DFT results

DFT (PBEsol) run on MgScZr (I4mm, No. 107) (remark: without LO-TO splitting) finished: top optical phonon = 236 cm⁻¹
MS0 run on Li2CdSn (F-43m, No. 216) finished: energy of formation = -0.39 eV per atom
mBJ run on Cu2CoI4 (Fmm2, No. 42) finished: onset of strong absorption (10 per μm) = 1.599 eV, reflectance at 589 nm = 13.35 %, refractive index at 589 nm = 2.038, extinction coefficient at 589 nm = 0.422, refractive index at 193 nm = 2.598, extinction coefficient at 193 nm = 0.977
HSE06 hybrid DFT run on RuCo2GeSi2 (Amm2, No. 38), +2% uniaxial strain along [001], other dimensions held finished: net moment = 0.33 μB per atom
DFT (PBEsol) run on Bi2SeO6 (Ccce, No. 68) finished: lattice constant a = 5.704 Å, lattice constant b = 15.24 Å, lattice constant c = 5.720 Å, density = 7.920 g/cm³, mean distance to the nearest neighbour = 1.962 Å
evGW0@r²SCAN run on MgZn3S4 (R3m) finished: calculated band gap = 3.90 eV [lab value: Zn0.75Mg0.25S (alloy, P63mc): band gap = 3.95 eV (film, 300 K, optical transmission)]
HSE06+D3(BJ) run on C6H20Cl2N2O10 (C2/c, No. 15) finished: calculated band gap = 7.60 eV
DFT (PBEsol) run on Ti3GaC (Pm-3m, No. 221) finished: volume = 14.0 Å³ per atom
rev-vdW-DF2 run on Ni5Al (Pmmn, No. 59) (remark: doubtful: it includes the strain energy of another functional's geometry) finished: energy of formation = -0.28 eV per atom
DFT (PBEsol) run on BaCaMn4P4 (Pm) (remark: doubtful) finished: volume = 16.7 Å³ per atom
r2SCAN meta-GGA run on NiAuIn (Imma, No. 74) finished: energy of formation = -0.17 eV per atom
DFT (PBEsol) run on La4Ir3Ge (Pmm2, No. 25) finished: energy of formation = -0.66 eV per atom
r2SCAN meta-GGA run on In2Ti2O7 (C2/m, No. 12) (remark: doubtful) finished: mean electron mass = 0.88 electron masses
r2SCAN meta-GGA run on Hf4Nb4Mo (I4/mmm, No. 139), on the lattice of Ta4Nb4Mo finished: density of states within about 0.2 eV of the Fermi level = 1.317 states/eV per atom
DFT-LDA run on CuAgIrBr6 (R3) finished: calculated band gap = 0.00 eV
PBEsol+DMFT run on ZrIrNiSn (R3m, No. 160), +2.4% uniaxial strain along [11-20] finished: largest lasting moment of a d shell in the paramagnet = 0.195 μB, largest instantaneous moment of a d shell = 0.974 μB, mass enhancement of the quasiparticles = 1.326